First-principles data

| compound | symmetry | system | expt. | method | remark | result |
|---|---|---|---|---|---|---|
| inverse perovskite Ca3SnO | - | +0.75% isotropic strain within the (110) plane | unstrained Ca3SnO (Pm-3m): volume = 22.59 Å³/atom (diffraction) | SevenNet-l3i5 (machine-learned potential) | - | volume 23.0 Å^3/atom |
| InCr4NiSe8 | F-43m | - | - | HSE | doubtful: the run may have ended in a false, metastable or unconverged electronic or spin state | computed band gap 0.00 eV |
| PuTe | Pm-3m | - | PuTe (Fm-3m): bulk modulus = 34 GPa (high-pressure X-ray diffraction) | HSE | doubtful | bulk modulus 37 GPa |
| Ta2In | I4/mmm | - | - | PET-OMat-S (machine-learned potential) | - | ΔEf 0.12 eV per atom |
| PtNi15 | P-6m2 | - | - | HSE | - | magnetic moment 0.81 Bohr magnetons per atom |
| SrCaNI | P-6m2 | P3m1 site ordering, fraction of unlike pairs = 100% | - | HSE | - | E − E(P63mc ordering) 0.224 meV atom⁻¹ |
| La5Cd2Sn | I4/mcm | -2.4% isotropic strain within the (001) plane | - | r²SCAN | - | (001) out-of-plane strain 3.150 % |
| NaSbSe2 | C2/c | in the unit cell of NaSbS2 | - | MACE-MPA-0 (machine-learned potential) | - | bulk modulus 33 GPa |
| As2S2Se | R-3m | +0.75% isotropic strain within the (0001) plane | - | r2SCAN+D3(BJ) | - | volume 21.3 Å^3/atom |
| UCo2Ni2Pb | Imm2 | - | - | MACE-MPA-0 (machine-learned potential) | - | volume 15.1 Å^3/atom |
| VInSbF6 | P3 | ferromagnetic alignment | - | rev-vdW-DF2 | - | magnetic moment 0.33 Bohr magnetons per atom |
| RbInI4O12 | C2 | - | - | r²SCAN | - | conduction-band effective mass 1.63 mₑ |